Calculated properties

crystal, space group, case, theory, remark, result, expt.
In3Al2GaSe6, -, "free-standing 2D crystal, +0.75% biaxial strain in its plane", WC, doubtful, IP 6.1 eV, -
CaMgF4, No. 65, -, HSE06@PBE, -, theoretical direct band gap 8.883 eV, -
In2GaSb3, No. 44, -, GGA-PBEsol, -, density ρ 5.662 g/cc; average nearest-neighbour interatomic distance 2.707 Å; a-axis lattice constant 4.507 Å; length of lattice vector b 13.53 Å; length of lattice vector c 6.393 Å; avg. NN distance at the Ga site (4 neighbors) 2.667 Å, -
Fe7Co, Cmmm, -, GGA-PBE, -, "near-Fermi-level density of states (DOS, window half-width ≈ 0.2 eV) 0.853 states/eV per atom; spin polarization around the Fermi energy 17.99 %; maximum spin magnetic moment on a single atom 2.563 μ_B", -
SnGeRhVTe6, -, "free-standing 2D crystal, +1.2% biaxial strain in its plane", HSE, -, magnetic moment per atom 0.2 μB per atom, -
4H-Ge, -, +3% biaxial strain in the (10-10) plane, DFT-LDA, -, theoretical E_gap 0.0 eV, -
MoN, No. 189, -, SevenNet-0 (machine-learned potential), -, mean atomic volume 11 Å³/atom, MoN (P63mc): volume = 10.01 Å³/atom (diffraction)
InSe, -, free-standing 2D crystal, DFT-LDA, -, frequency of the lowest Γ-point optical mode (negative values denote imaginary frequencies) 66.42 cm⁻¹, -
GaPO4, No. 82, +2.4% uniaxial strain along [110], MACE-MPA-0 (machine-learned potential), -, strain energy per atom 1.031 meV atom⁻¹; σ_uniaxial (tensile > 0) 0.875 GPa, -
AgSeVO5, No. 57, +0.75% biaxial strain in the (100) plane, MACE-MPA-0 (machine-learned potential), -, mean atomic volume 14 Å³/atom, -
SnSSe, -, "free-standing 2D crystal, +1.2% biaxial strain in its plane", HSE06@PBE, doubtful, IP 6.6 eV, -
B33 ZrNi, Cmcm, at 10 GPa, GGA-PBEsol, -, longest Ni bond length in the first coordination shell 2.682 Å; change in cell volume -5.768 %, -
InGaMgO4, No. 160, -3% biaxial strain in the (0001) plane, GGA-PBEsol, -, a-axis lattice constant 3.245 Å; length of lattice vector c 26.04 Å; density ρ 5.723 g/cc; average nearest-neighbour interatomic distance 1.966 Å; smallest first-neighbour distance of indium 2.172 Å; longest In bond length in the first coordination shell 2.184 Å, -
Fe2Co3Ag3, No. 99, +1.5% uniaxial strain along [001], GGA-PBE, doubtful, spin polarization around the Fermi energy -51.84 %, -
GaAl2BAs4, Pm, -, GGA-PBE, -, density ρ 4.292 g/cc; average nearest-neighbour interatomic distance 2.295 Å; a-axis lattice constant 6.408 Å; length of lattice vector b 3.860 Å; length of lattice vector c 6.792 Å; cell angle beta (conventional cell) 90.06 deg, -
Ca2Sc2CAs2, No. 187, +1.2% uniaxial strain along [0001], GGA-PBE, -, strain energy per atom 1.059 meV atom⁻¹; σ_uniaxial (tensile > 0) 0.949 GPa, -